With MACE-MPA-0 (machine-learned potential), we obtain for the (010) facet of Y₂GaSn₂As (space group Amm2, no. 38) (8.8 Å thick film) a surface energy of 0.75 J/m².
Calculations on a neutral Ag vacancy in α′-Ag3In (space group Pm-3m) (32-atom cell, Ag-rich) with r²SCAN yield a formation energy of 0.54 eV.
Calculations on an ultrathin sheet of α-GeSe (layer count 3) with rev-vdW-DF2 yield an ionization energy of 4.72 eV. Experimentally, GeSe (orthorhombic (GeS-type, Pnma)) has an ionisation energy of 5.47 eV (photoemission).
Calculations on the Cl_O defect (next to 2 Ir and 1 Ru) in RuIrO₄ (space group Cmmm, no. 65) (1-in-16 doping, with -1.5% equibiaxial strain parallel to (100), a {110} plane of the underlying tetragonal lattice) with SevenNet-l3i5 (machine-learned potential) yield a substitution energy of 1.78 eV.
With PBE, we obtain for GaInAsSb (space group R3m, no. 160) a lattice constant a of 4.386 Å, a lattice constant c of 21.68 Å, a density of 5.260 g/cm³, a mean distance to the nearest neighbour of 2.655 Å and a shortest distance between two atoms of 2.630 Å.
With PET-OMAD-S (machine-learned potential), we obtain for Na₃YIn₂S₆ (space group C2/m, no. 12) a transverse speed of sound in a polycrystal of 2.760 km/s and an elastic Debye temperature of 329.3 K.
With PBE, we obtain for the Ga_Zn defect in PdZnAl₄ (space group I222, no. 23) (biaxial ε∥ = -1.2% on (100), doping level 1/4) a lattice constant a of 4.961 Å, a lattice constant b of 6.162 Å, a lattice constant c of 6.314 Å, a mean distance from the doped site to its 10 nearest neighbours of 2.665 Å and a change in volume per atom of 0.265 %.
With MACE-MPA-0 (machine-learned potential), we obtain for ZrTi₅N₆ (space group C2/m, no. 12) (remark: without LO-TO splitting) a highest zone-center phonon of 593 cm⁻¹.
With PBE, we obtain for the Li_Fe defect in bcc Fe (12.5% Li-doped) a net spin moment of the cell of 15.55 μB and a largest spin moment on one atom of 2.381 μB.
With PBEsol, we obtain for HfTaC₂ (space group P4/mmm, no. 123) an elastic constant C13 of 118.6 GPa, an elastic constant C33 of 670.1 GPa, an elastic constant C44 of 189.1 GPa, a Poisson's ratio (Hill average) of 0.209, a longitudinal speed of sound in a polycrystal of 6.534 km/s and a transverse speed of sound in a polycrystal of 3.965 km/s.
Calculations on P substituting for S (site 1 of 5) in Hf2Sn2Se3S5 (space group P1) (1 in 10) with PBE+D3(BJ) yield a lattice constant a of 3.696 Å, a lattice constant b of 6.391 Å, a lattice constant c of 12.23 Å, a mean distance from the doped site to its 3 nearest neighbours of 2.561 Å and a change in volume per atom of -2.186 %.
Calculations on the neutral Va_Pb defect in orthorhombic BaPbO₃ (30-atom host supercell) with PBEsol yield a calculated widest gap near the Fermi level of 0.482 eV and a calculated gap between filled and empty levels of 0.000 eV.
Calculations on HgGeSe2 (space group Pmn21) with PBE (remark: doubtful: it relaxed to a cell whose proportions differ from the given one's by over 8%) yield a hole mass (harmonic mean over directions) of 1.071 m_e, a shear modulus (Hill average) of 15.05 GPa, a Young's modulus (Hill average) of 36.85 GPa, a Poisson's ratio (Hill average) of 0.225 and a longitudinal speed of sound in a polycrystal of 2.517 km/s.
With PBE+SOC, we obtain for B19 MoPt a density of states within about 0.2 eV of the Fermi level of 0.779 states/eV per atom and a mean Fermi velocity of 3.364 10⁵ m/s.
Calculations on the (100) surface of In2GaNSb2 (space group I-4m2) (6.1 Å film) with PBE+D3 yield a density of states within about 0.2 eV of the Fermi level of 0.194 states/eV per atom.
Calculations on Ga substituting for Ge in alpha-cristobalite GeO2 (space group P41212) (25% Ga) with r²SCAN yield a net spin moment of the cell of 1 μB and a largest spin moment on one atom of 0.155 μB.
Calculations on a neutral Hf vacancy in HfGeO4 (space group I41/a) (24-atom cell, from the pure elements) with MACE-MPA-0 (machine-learned potential) yield a formation energy of 15.97 eV.
Calculations on the (11-20) surface of WC-type TaC (space group P-6m2) (9.1 Å film) with LDA yield a work function of 4.38 eV. When TaC (Fm-3m) is measured, the work function is 3.93 eV (298 K).
Calculations on the N_C defect in rhombohedral graphite (C) (space group R3̄m, no. 166) (1/32 substitution) with MACE-MPA-0 (machine-learned potential) (remark: doubtful: it includes the strain energy of another functional's geometry) yield a substitution energy of 0.79 eV.
Calculations on CrMo3C2N2 (space group P-3m1) with MACE-MPA-0 (machine-learned potential) yield a bulk modulus of 386 GPa.
Calculations on the (010) surface of GaAl2As3 (space group Imm2) (18.3 Å film) with SCAN (remark: doubtful: it includes the strain energy of another functional's geometry) yield a surface energy of 0.89 J/m².
Calculations on an ultrathin sheet of B₂O₃ (space group R3̄c, no. 167) (layer count 2) with r²SCAN+rVV10 yield a cleavage energy of 0.34 J/m².
With LDA, we obtain for the B_Si defect in ordered Sn₀.₅Si₀.₅O₂ (space group Pc, no. 7) (1/4 substitution) a net spin moment of the cell of 1 μB and a largest spin moment on one atom of 0.428 μB.
Calculations on the (112̄0) facet of In₃Ga₂P₂As₃ (space group R3m, no. 160) (8.2 Å thick film) with PBEsol yield an electron affinity of 3.98 eV.